First-principles data

DFT (LDA) run on InF3 (Pm-3m, cubic) finished: calculated smallest direct gap = 4.113 eV [measured: InF3 (R-3c): band gap 8.2 eV]
PBE+D3 run on 2H-SnS2, biaxially strained by +1.6% in the (0001) plane finished: calculated smallest direct gap = 1.240 eV [measured: unstrained SnS2 (P-3m1): smallest direct gap 2.88 eV (optical measurement)]
DFT-PBE run on MgZnTe2 (R3m, rhombohedral), at a pressure of 1.5 GPa finished: calculated smallest direct gap = 1.540 eV
GW (G₀W₀@PBE) run on cubic perovskite BaZrO3, biaxially strained by -1.2% in the (110) plane finished: calculated smallest direct gap = 4.774 eV [measured: unstrained BaZrO3 (cubic perovskite, Pm-3m): smallest direct gap 5.3 eV (Gamma-Gamma)]
DFT (LDA) run on hexagonal Ge2Sb2Te5 (P-3m1, trigonal) finished: calculated smallest direct gap = 0.276 eV [measured: optical gap 0.5 eV (hexagonal)]
HSE06+D3(BJ) run on MgCdHF3 (Cmcm, orthorhombic) finished: calculated smallest direct gap = 6.385 eV
HSE06@PBE run on TaNbO5 (P21/m), -2.4% uniaxial strain along [010] finished: calculated smallest direct gap = 4.786 eV
HSE06@PBE run on double perovskite Sr2AlSbO6, +1.5% uniaxial strain parallel to [110] finished: calculated smallest direct gap = 3.518 eV